Calculated properties

Task: estimate the LDA result for a sheet of CdGeI4 [Pm] (2 layers).
Answer: ionization potential (IP) 5.76 eV

Task: estimate the LDA result for the AlInCu2O4(10-10) surface [P-3m1, #164] (13.3 Å film).
Answer: ionization potential (IP) 5.29 eV

Task: estimate the GGA-PBEsol result for a (100) slab of CsAlBr4 (cesium tetrabromoaluminate) [Pnma, #62] (12.6 Å film).
Answer: ionization potential (IP) 6.59 eV

Q: What does HSE06@PBE give for the Pb2K2PSb(11-20) surface [P3m1, #156] (6.7 Å film)?
A: The ionization potential (IP) is 3.70 eV.

Task: estimate the PBE+D3(BJ) result for a two-dimensional crystal of Sb2STe2 [R3m, #160] (3 layers) (remark: doubtful).
Answer: ionization potential (IP) 3.95 eV

Q: What does PBE0@PBE give for a (110) slab of ZnO (zinc oxide) [F-43m, #216] (11.3 Å film)?
A: The ionization potential (IP) is 7.82 eV.
When ZnO (P63mc) is measured, the ionisation energy is 7.7 eV (hole-blocking layer, quoted as HOMO level).

Task: estimate the LDA result for a two-dimensional crystal of GaTlSeTe [P3m1, #156] (1 layer) (remark: doubtful).
Answer: ionization potential (IP) 5.37 eV

Q: What does HSE give for the chalcopyrite copper aluminum ditelluride(110) surface (6.4 Å film)?
A: The ionization potential (IP) is 5.66 eV.

Q: What does PBE+D3(BJ) give for a two-dimensional crystal of GaS (gallium(II) sulfide) [R-3m, #166] (2 layers)?
A: The ionization potential (IP) is 5.95 eV.
In the lab, GaS (P63/mmc) shows an ionisation energy of 6.5 eV (ultraviolet photoemission in ultrahigh vacuum).

Q: What does HSE06@PBE give for the (11-20) surface of wurtzite CdTe [P63mc] (6.9 Å film)?
A: The ionization potential (IP) is 5.88 eV.
When CdTe (F-43m) is measured, the ionisation energy is 5.8 eV.

Q: What does GGA-PBE give for a (100) slab of lakargiite (calcium zirconate) (11.6 Å film)?
A: The ionization potential (IP) is 6.12 eV.

Q: What does HSEsol give for a two-dimensional crystal of InS (indium monosulfide) [P-6m2, #187] (1 layer)?
A: The ionization potential (IP) is 7.01 eV.

Q: What does GGA-PBEsol give for the MoSi3C4(11-20) surface [P3m1, #156] (6.2 Å film)?
A: The ionization potential (IP) is 4.98 eV.

Q: What does GGA-PBE give for the (100) surface of Sc2InN3 [C2/m] (14.4 Å film)?
A: The ionization potential (IP) is 4.11 eV.

Task: estimate the PBE+D3(BJ) result for a sheet of Bi4SSe5 [Pm] (2 layers) (remark: doubtful).
Answer: ionization potential (IP) 5.52 eV

Task: estimate the PBE+D3(BJ) result for a neutral tellurium-on-selenium antisite (6-fold site) in a sheet of Sb4SSe2Te3 (20-atom cell) (remark: doubtful).
Answer: ionization potential (IP) 4.87 eV